First-principles data

With AM05, we obtain for aluminium niobate (space group P$\bar{4}$m2) a mean atomic volume of 10 Å³ per atom. Calculations on ZrSSe (space group P3m1) with PBE+D3(BJ) yield a calculated E$_{gap}$ of 0.4 eV. As measured, ZrSSe (alloy, P-3m1) has a band gap of 1.32 eV (optical absorption). Calculations on In$_{4}$GaP$_{5}$ (space group Imm2) with PBE yield a mean atomic volume of 25 Å³ per atom. With HSE06@PBE, we obtain for calcium hydride (space group P4$_{2}$/mnm) a calculated E$_{gap}$ of 4.1 eV. Calculations on Sc$_{4}$YN$_{5}$ (space group R$\bar{3}$m) with LDA (remark: doubtful: it includes the strain energy of another functional's geometry) yield a formation energy from the elements of -2.2 eV/atom. Calculations on SnSi$_{5}$C$_{6}$ (space group P3m1) (under uniaxial strain of +4.5% in the [0001] direction) with MACE-MPA-0 (machine-learned potential) yield a mean atomic volume of 12 Å³ per atom. Calculations on Cu$_{4}$Cl$_{3}$Br (space group P3m1) (under uniaxial strain of -1.2% in the [1$\bar{1}$00] direction) with PBEsol yield a total energy per atom referenced to zero strain of 0.332 meV/atom. Calculations on tetragonal La$_{2}$CoO$_{4}$ (space group I4/mmm) (AFM stacking of FM (101) layers) with PBE yield a mean atomic volume of 13 Å³ per atom. Measurements on La2CoO4 (Cmce) find a volume of 13.50 Å³/atom (diffraction). With r2SCAN, we obtain for BaCaTi$_{2}$O$_{6}$ (space group Amm2) a lattice parameter a of 7.819 angstrom, a cell length b of 5.578 angstrom, a lattice parameter c of 5.617 angstrom, a mass per unit volume of 5.004 g cm⁻³ and a mean nearest-neighbour (NN) spacing of 2.039 angstrom. Calculations on Sc$_{3}$Zn$_{2}$CdGa$_{3}$O$_{12}$ (space group Cm) (under uniaxial strain of -1% in the [010] direction) with HSE06 yield a calculated lowest direct bandgap of 3.919 eV. With PET-OMat-S (machine-learned potential), we obtain for HfTiVN$_{3}$ (space group P3m1) (+1.6% biaxial (10$\bar{1}$0) strain at constant perpendicular cell length) a total energy per atom referenced to zero strain of 8.723 meV/atom and an average in-plane stress (σ$_{xx}$ + σ$_{yy}$)/2 (tensile > 0) of 8.310 GPa. Calculations on LiScO2 (space group I41/amd) with r2SCAN (remark: doubtful) yield a reciprocal of the direction-averaged inverse hole effective mass of 1.415 m0. Calculations on B2 YZn with PBEsol (remark: without LO-TO splitting) yield a highest phonon wavenumber at q = 0 (without LO–TO splitting) of 145 cm-1. Calculations on a two-dimensional structure of Ta$_{3}$NbS$_{8}$ (biaxially strained in plane by +2%) with PBEsol yield a density of states N(E) averaged over approximately E$_{F}$ ± 0.2 eV of 0.716 states/eV per atom, a total energy per atom referenced to zero strain of 11.46 meV/atom and a mean in-plane 2D stress (positive = tensile) of 2.945 N/m. With TPSS, we obtain for a sheet of WMoS4 (+0.75% biaxial strain in its plane) an E$_{vac}$ − E$_{VBM}$ of 5.9 eV. Calculations on VZrC2 (space group R-3m) with SCAN yield a density of states N(E) averaged over approximately E$_{F}$ ± 0.2 eV of 0.435 states/eV per atom and a mean Fermi velocity ⟨v$_{F}$⟩ of 4.158 10⁵ m/s. Calculations on Al$_{3}$NPSb (space group P3m1) (under uniaxial strain of +1.5% in the [11$\bar{2}$0] direction) with LDA yield a mean atomic volume of 19 Å³ per atom. Calculations on C15 Laves phase BaPd2 (space group Fd-3m) with MACE-MPA-0 (machine-learned potential) yield a longitudinal wave speed c$_{L}$ in a polycrystal of 3.481 km s⁻¹, a S-wave velocity of the polycrystalline material of 1.789 km s⁻¹ and a Debye temperature Θ$_{D}$ from the average sound velocity of 211.0 K. Calculations on Ba$_{2}$ZrPbO$_{6}$ (space group P4/mmm) with SCAN yield a calculated lowest direct bandgap of 1.243 eV. Calculations on TaNbCo$_{6}$ (space group P4/mmm) (under uniaxial strain of +1.5% in the [001] direction) with SevenNet-0 (machine-learned potential) yield a total energy per atom referenced to zero strain of 0.977 meV/atom and a uniaxial stress σ (positive in tension) of 1.734 GPa. Calculations on Ge$_{2}$As$_{2}$Te$_{5}$ (space group P$\bar{3}$m1) (under biaxial strain of +1.2% in the (0001) plane) with rVV10 yield a lattice parameter a of 4.278 angstrom, a lattice parameter c of 16.70 angstrom, a mass per unit volume of 5.856 g cm⁻³, a mean nearest-neighbour (NN) spacing of 2.976 angstrom, a d$_{min}$(As–first shell) of 2.907 angstrom and a longest As bond length in the first coordination shell of 3.105 angstrom. In the lab, unstrained Ge2As2Te5 (trigonal, P-3m1) shows a = 4.084, c = 17.01 Å and a density of 6.3 g/cm³ (X-ray density). Calculations on Ti$_{2}$W$_{3}$Cu (space group C2) (at 6 GPa) with PBEsol yield a longest W bond length in the first coordination shell of 2.904 angstrom and a volume change of -2.639 %. With LDA, we obtain for a sheet of SnSc2Te4 (remark: without LO-TO splitting) a highest phonon wavenumber at q = 0 (without LO–TO splitting) of 245 cm-1. Calculations on TiSi$_{5}$C$_{6}$ (space group P3m1) with HSE06 yield a calculated E$_{gap}$ of 1.6 eV. Calculations on TaWO4 (space group P-421m) (+3% uniaxial strain along [100], other dimensions held) with PBE yield a calculated E$_{gap}$ of 0.0 eV. Calculations on CrW$_{3}$C$_{2}$N$_{2}$ (space group Fmm2) (under biaxial strain of +2.4% in the (001) plane) with PBEsol yield a mean atomic volume of 10 Å³ per atom. Calculations on Ba$_{3}$ZrRu$_{2}$O$_{9}$ (space group P6$_{3}$/mmc) (-3.6% biaxial (0001) strain at constant perpendicular cell length) with PBEsol yield a density of states N(E) averaged over approximately E$_{F}$ ± 0.4 eV of 0.417 states/eV per atom and an average in-plane stress (σ$_{xx}$ + σ$_{yy}$)/2 (tensile > 0) of -14.48 GPa. Calculations on SnPbSi$_{6}$ (space group P$\bar{4}$2m) with B3PW91 yield a calculated lowest direct bandgap of 0.750 eV. Calculations on Sc$_{2}$InGaN$_{4}$ (space group Pmm2) (under biaxial strain of +0.5% in the (001) plane) with PBE yield a calculated E$_{gap}$ of 1.6 eV. Calculations on Zr2CN (space group P-3m1) with r2SCAN yield a density of states N(E) averaged over approximately E$_{F}$ ± 0.2 eV of 0.300 states/eV per atom and a mean Fermi velocity ⟨v$_{F}$⟩ of 5.352 10⁵ m/s. Calculations on L12 Pt3Sn (space group Pm-3m) with PBEsol yield a density of states N(E) averaged over approximately E$_{F}$ ± 0.2 eV of 0.295 states/eV per atom, a mean Fermi velocity ⟨v$_{F}$⟩ of 3.118 10⁵ m/s and a melting point of 1472 K. Experiment gives it a melting point of 1365 °C (incongruent). With PBEsol, we obtain for Ga$_{2}$AlBP$_{4}$ (space group P3m1) a CBM effective mass of 0.23 m0.